* Al4CoFe (P4/mmm, tetragonal): PBEsol formation energy from the elements -0.40 eV atom⁻¹
* Os2V2H3 (Pbam, orthorhombic): r2SCAN formation energy from the elements -0.12 eV atom⁻¹
* SnNiTe3 (Cm, monoclinic): r²SCAN+rVV10 formation energy from the elements -0.24 eV atom⁻¹
* HBO2 (P212121): r2SCAN formation energy from the elements -1.97 eV atom⁻¹; vs measured: HBO2 (phase not stated): formation enthalpy -794.25 kJ/mol (298.15 K)
* LaAuRuO4 (Pmc21): r2SCAN formation energy from the elements -1.85 eV atom⁻¹
* Sc3In2N5 (R-3m): r2SCAN formation energy from the elements -1.26 eV atom⁻¹
* ScLa3S6 (Pnnm, orthorhombic), spin-paired calculation: r²SCAN+rVV10 formation energy from the elements -2.48 eV atom⁻¹
* ZrBa4N4 (P-1, triclinic): r2SCAN formation energy from the elements -1.01 eV atom⁻¹
* NaCuSO4F (C2/c, monoclinic): r2SCAN formation energy from the elements -1.69 eV atom⁻¹
* Bi5Sn3Tb (P3m1, trigonal), spin-paired calculation: r²SCAN+rVV10 formation energy from the elements -0.16 eV atom⁻¹
* ZnLaO2 (P4/nmm, tetragonal): r2SCAN formation energy from the elements -2.63 eV atom⁻¹
* Ga2Ag3P3 (P3, trigonal): r²SCAN+rVV10 formation energy from the elements -0.19 eV atom⁻¹
* W3Co2Al (P2): r2SCAN formation energy from the elements -0.12 eV atom⁻¹
* Hf2Ga2N (P4/nmm): r2SCAN formation energy from the elements -0.68 eV atom⁻¹
* WIn3N5 (P2_1, monoclinic): r2SCAN formation energy from the elements -0.14 eV atom⁻¹
* Mo4C (Pmn2_1, orthorhombic): r2SCAN formation energy from the elements -0.05 eV atom⁻¹
* Y3O4 (P21/c): r2SCAN formation energy from the elements -3.64 eV atom⁻¹
* ZrNiZnO5 (Cc, monoclinic): r²SCAN+U formation energy from the elements -2.03 eV atom⁻¹
* LiIrP2 (P63/mmc): HSEsol formation energy from the elements -0.72 eV atom⁻¹
* ZnSrO (Pbcm, orthorhombic): r2SCAN formation energy from the elements -1.94 eV atom⁻¹
* CaBi2 (Cmcm): r²SCAN+rVV10 formation energy from the elements -0.64 eV atom⁻¹
* Ta7Zr2Sc2C9 (R-3m, rhombohedral): r2SCAN formation energy from the elements -0.82 eV atom⁻¹
* TaMg (P2_1/m, monoclinic): r2SCAN formation energy from the elements 0.09 eV atom⁻¹
* TaIrGe (F-43m): r2SCAN formation energy from the elements -0.71 eV atom⁻¹
* NiSiO3 (P-62m, hexagonal), spin-paired calculation: r²SCAN+U+rVV10 formation energy from the elements -2.07 eV atom⁻¹
* Ga3YO6 (Pna2_1, orthorhombic): r2SCAN formation energy from the elements -2.53 eV atom⁻¹
* Ag2Sr2O3 (I4/mmm, tetragonal): r2SCAN formation energy from the elements -1.55 eV atom⁻¹
* SnBi2S5 (P2_1/m, monoclinic): r²SCAN+rVV10 formation energy from the elements -0.46 eV atom⁻¹
* α-RbN3: r2SCAN formation energy from the elements -0.18 eV atom⁻¹; vs measured: formation enthalpy -0.009757 eV/atom (298.15 K, National Bureau of Standards evaluation of thermochemical measurements)
* InGa2Ge3 (P-3m1): r2SCAN formation energy from the elements 0.03 eV atom⁻¹
* Ga2AlB3 (P-3): r2SCAN formation energy from the elements 0.13 eV atom⁻¹
* In2SrBaSe5 (Pna2_1, orthorhombic): r2SCAN formation energy from the elements -1.44 eV atom⁻¹